Compound	Symmetry	System	Functional	Remark	Result	measured
Ti2Mo2CN3	P3m1, trigonal	Sn substituting for Ti (next to 3 C and 3 N), 1 in 8	r2SCAN meta-GGA	-	largest spin moment on one atom 0.290 μB	-
huntite-type EuAl3B4O12	-	-	r2SCAN meta-GGA	-	largest spin moment on one atom 6.110 μB	-
Ba2LaRuO6	R-3, rhombohedral	-	revTPSS	-	largest spin moment on one atom 0.672 μB	Ba2LaRuO6 (P-1): ordered moment 1.96 μB (powder, for Ru, neutron diffraction)
orthorhombic perovskite strontium zirconate	Pnma, orthorhombic	Mo substituting for Zr, 12.5% Mo	GGA-PBEsol	doubtful: differences from other cells or methods may come from unequal k-meshes, smearings or other settings	largest spin moment on one atom 1.062 μB	-
(100) Cd4MnS4Se surface	I-4, tetragonal	13.8 Å film	HSE06 hybrid DFT	-	largest spin moment on one atom 4.502 μB	-
CeNi2Ge2	I4/mmm, tetragonal	-	GGA-PBEsol	-	largest spin moment on one atom 0.000 μB; spin polarisation near the Fermi level 12.48 %	-
Na2UO3	C2/m	(010) surface, 15.3 Å film	rVV10+U	-	largest spin moment on one atom 1.628 μB	-
HfSn4SSe9	-	P substituting for Se (site 2 of 9) in a sheet, 1 in 18	mBEEF	-	largest spin moment on one atom 0.239 μB	-